With r²SCAN, we obtain for BeGeCTe in I212121 (remark: doubtful) a DOS near EF (about ±0.2 eV) of 0.086 states/eV per atom. With LDA, we obtain for Nb2Ta3 in I4/mmm a DOS near EF (about ±0.2 eV) of 1.439 states/eV per atom. With MS2, we obtain for D022 niobium trialuminide (biaxially strained by +1.5% in the (001) plane) a DOS near EF (about ±0.2 eV) of 0.123 states/eV per atom, a ΔE vs. the undeformed cell of 7.263 meV per atom and a direction-averaged in-plane stress σip (positive for tension) of 4.752 GPa. With optB86b-vdW, we obtain for Ti3Hf2C2N3 in I4/mmm ((001) biaxial strain, ε∥ = +2.4%, ε⊥ = 0) a DOS near EF (about ±0.2 eV) of 0.379 states/eV per atom, a ΔE vs. the undeformed cell of 22.30 meV per atom and a direction-averaged in-plane stress σip (positive for tension) of 13.47 GPa. As measured, unstrained LaCrGe3 (hexagonal BaNiO3-type, P63/mmc) has an ordered moment of 1.25 μB (for Cr). With PBEsol, we obtain for LaCrGe3 in P63/mmc (-2% biaxial strain in the (0001) plane) a DOS near EF (about ±0.2 eV) of 0.364 states/eV per atom, a degree of spin polarisation around EF of -62.14 %, a highest spin magnetic moment among all atomic sites of 1.352 μB, a ΔE vs. the undeformed cell of 13.41 meV per atom and a direction-averaged in-plane stress σip (positive for tension) of -5.891 GPa. With AM05, we obtain for HfNbCr2Mo4 in P4/mmm (remark: doubtful: the average over energy may be far from the value at the Fermi level itself, and can even change the other way) a DOS near EF (about ±0.2 eV) of 0.693 states/eV per atom. Calculations on Ag4CuNiSn2 in Pmm2 with PW91 yield a DOS near EF (about ±0.2 eV) of 0.351 states/eV per atom. With LDA, we obtain for ZrC (zirconium carbide) in P63/mmc a DOS near EF (about ±0.2 eV) of 0.106 states/eV per atom. With WC, we obtain for HfZrSi2 in P21/m (biaxially strained by -0.5% in the (001) plane) a DOS near EF (about ±0.2 eV) of 0.237 states/eV per atom, a ΔE vs. the undeformed cell of 0.784 meV per atom and a direction-averaged in-plane stress σip (positive for tension) of -1.459 GPa. With PBE, we obtain for Ba3CaAs2O in P4/mmm a DOS near EF (about ±0.2 eV) of 0.205 states/eV per atom. Calculations on Al2PBi in R3m ((11-20) biaxial strain, ε∥ = +1.5%, ε⊥ = 0) with AM05 yield a DOS near EF (about ±0.2 eV) of 0.057 states/eV per atom. With PBEsol, we obtain for HfNi2Si2 in I4/mmm (biaxially strained by -0.8% in the (001) plane) a DOS near EF (about ±0.2 eV) of 0.556 states/eV per atom. Calculations on FePtNi3 in I4mm ((001) biaxial strain, ε∥ = +2%, ε⊥ = 0) with PBE yield a DOS near EF (about ±0.2 eV) of 1.399 states/eV per atom, a degree of spin polarisation around EF of -69.82 %, a highest spin magnetic moment among all atomic sites of 2.818 μB, a ΔE vs. the undeformed cell of 12.55 meV per atom and a direction-averaged in-plane stress σip (positive for tension) of 7.911 GPa. With r²SCAN, we obtain for Ti3Co3Ge2Si in P-6 (uniaxial [1-100] strain of +3.6%) a DOS near EF (about ±0.2 eV) of 0.769 states/eV per atom, a ΔE vs. the undeformed cell of 11.22 meV per atom and a uniaxial tensile stress (negative in compression) of 7.315 GPa. As measured, MnO (Fm-3m) has an ordered moment of 5 μB (for Mn, neutron diffraction). Calculations on MnO in P42/mmc with r²SCAN (remark: not the ground state) yield a DOS near EF (about ±0.2 eV) of 0.454 states/eV per atom, an average band velocity magnitude at EF of 3.361 10⁵ m/s, a degree of spin polarisation around EF of 29.08 % and a highest spin magnetic moment among all atomic sites of 3.478 μB. Calculations on orthorhombic Cu2GeSe3 in Imm2 (-1.5% biaxial strain in the (001) plane, other dimensions held) with PBE+D3 yield a DOS near EF (about ±0.2 eV) of 0.133 states/eV per atom. With PBEsol, we obtain for ThPt5 in P6/mmm a DOS near EF (about ±0.2 eV) of 0.756 states/eV per atom. With MS2, we obtain for A15 V3Pb in Pm-3n a DOS near EF (about ±0.2 eV) of 1.251 states/eV per atom. Calculations on WNbO4 in Cmmm with PBE yield a DOS near EF (about ±0.2 eV) of 0.519 states/eV per atom. Calculations on CoPtPd2Si4 in Pm (uniaxial [001] strain of -0.75%) with PBE yield a DOS near EF (about ±0.2 eV) of 0.267 states/eV per atom, a ΔE vs. the undeformed cell of 0.428 meV per atom and a uniaxial tensile stress (negative in compression) of -1.237 GPa. With WC, we obtain for TaZn2 in Fd-3m a DOS near EF (about ±0.2 eV) of 0.377 states/eV per atom. Calculations on LaCoAl2 in Cmmm (biaxially strained by +1% in the (001) plane) with PBE yield a DOS near EF (about ±0.2 eV) of 0.974 states/eV per atom, a ΔE vs. the undeformed cell of 1.527 meV per atom and a direction-averaged in-plane stress σip (positive for tension) of 0.948 GPa. Calculations on CoNiGeSi in P21 ((010) biaxial strain, ε∥ = +3%, ε⊥ = 0) with PBEsol yield a DOS near EF (about ±0.2 eV) of 0.491 states/eV per atom, a ΔE vs. the undeformed cell of 24.54 meV per atom and a direction-averaged in-plane stress σip (positive for tension) of 10.39 GPa. With PBEsol, we obtain for tetragonal NbRu (P = 3 GPa) a DOS near EF (about ±0.2 eV) of 1.141 states/eV per atom and an average band velocity magnitude at EF of 4.734 10⁵ m/s. With LDA, we obtain for WMoN2 in P-3m1 (biaxially strained by -0.5% in the (0001) plane) a DOS near EF (about ±0.2 eV) of 0.416 states/eV per atom and an average band velocity magnitude at EF of 7.699 10⁵ m/s. Calculations on Ru (ruthenium) (P = 10 GPa) with PBE yield a DOS near EF (about ±0.2 eV) of 0.806 states/eV per atom and an average band velocity magnitude at EF of 6.516 10⁵ m/s. With PBEsol, we obtain for body-centered cubic platinum a DOS near EF (about ±0.2 eV) of 0.958 states/eV per atom, an average band velocity magnitude at EF of 6.823 10⁵ m/s and an E − E_fcc of 115.0 meV per atom. With r²SCAN, we obtain for TaNbRu5Rh in Pmm2 a DOS near EF (about ±0.2 eV) of 1.045 states/eV per atom. Calculations on Ba2RuTaO6 in P4/mmm with PBEsol (remark: doubtful) yield a DOS near EF (about ±0.2 eV) of 0.334 states/eV per atom and a degree of spin polarisation around EF of -21.05 %. Calculations on Hg3CdS2Te2 in P4/mmm (P = 1.5 GPa) with PBE yield a DOS near EF (about ±0.2 eV) of 0.487 states/eV per atom. With r²SCAN, we obtain for Ag3Cu3Sn2 in Pm a DOS near EF (about ±0.2 eV) of 0.221 states/eV per atom. With PBEsol, we obtain for VO2 (vanadium dioxide) in P42/mnm (with the lattice vectors of TaO2) a DOS near EF (about ±0.2 eV) of 0.660 states/eV per atom and a degree of spin polarisation around EF of 97.16 %.